formula  symmetry  system  lab value  functional  remark  result
InAl5P4Sb2  P3m1  Ga substituting for Al (site 1 of 5), 1 in 15  -  optB88-vdW  -  DOS within ~0.4 eV of EF 0.118 states/eV per atom
Cs2HgClBr3  Immm, no. 71  -  -  r2SCAN+SOC  doubtful: it includes the strain energy of another functional's geometry  formation energy per atom -1.58 eV atom⁻¹
L12 NbRu3  Pm-3m, no. 221  Zr_Nb, 11.1% Zr substitution  -  HSE12  -  DOS within ~0.4 eV of EF 0.797 states/eV per atom
LiScI4  C2/m  sheet, 1 layer  -  sX-LDA  -  calculated energy band gap 2.36 eV
potassium copper hydride (KCuH2)  C2/m, no. 12  Mg_Cu, 1 of 8 replaced  -  BEEF-vdW  -  calculated width of the largest electronic gap close to EF 1.154 eV; calculated occupied-unoccupied gap 0.000 eV
Ru-Pt-Pd compound RuPt4Pd3  I4/mmm, no. 139  (100) surface, d_slab = 7.7 Å  -  HSE  -  DOS within ~0.2 eV of EF 0.931 states/eV per atom
Cs-Sn-Bi compound CsSnBi  P63mc, no. 186  -  -  vdW-DF-C09  -  formation energy per atom -0.43 eV atom⁻¹
lanthanum ruthenium boride (LaRu2B2)  Fddd, no. 70  -  LaRu2B2 (LaRu2B2-type orthorhombic, F222): Debye temperature 343 K (ceramic, calorimetric, heat capacity)  GGA-PBEsol  -  ΘD (elastic) 363.1 K
Co3Si  P63/mmc  -  -  HSE12  -  DOS within ~0.4 eV of EF 0.424 states/eV per atom
lacroixite (NaAlPO4F)  -  -  -  HSE  -  calculated width of the largest electronic gap close to EF 7.688 eV; calculated occupied-unoccupied gap 7.688 eV
Ta-Mo compound Ta3Mo  Pmma, no. 51  -  -  r²SCAN  -  lattice parameter along the a axis 4.627 Å; b-axis length 3.247 Å; lattice parameter c 9.236 Å
Ca3GaO  Pm-3m  Ge substituting for Ga, 1 in 8  -  SevenNet-l3i5 (machine-learned potential)  -  ΔE_sub -0.77 eV
Mn-Co-Ga compound Mn2CoGa  F-43m, no. 216  As_Ga, 1 of 8 replaced  -  r2SCAN+rVV10  -  DOS within ~0.4 eV of EF 0.325 states/eV per atom; spin polarisation in the vicinity of the Fermi level 25.02 %; total magnetic moment per cell 66 Bohr magnetons; maximum local spin moment 3.724 Bohr magnetons
K2NaScF6  I4/m  (100) surface, 8.9 Å film  -  r²SCAN  -  IP 7.11 eV
Sc6Ge2PS3  P-1  Se substituting for S (site 1 of 2), 1 in 9  -  GAM  doubtful: it includes the strain energy of another functional's geometry  ΔE_sub 0.59 eV
iron carbide (Fe2C)  Pbcm, no. 57  (010) surface, d_slab = 9.7 Å  -  r²SCAN  -  WF 4.75 eV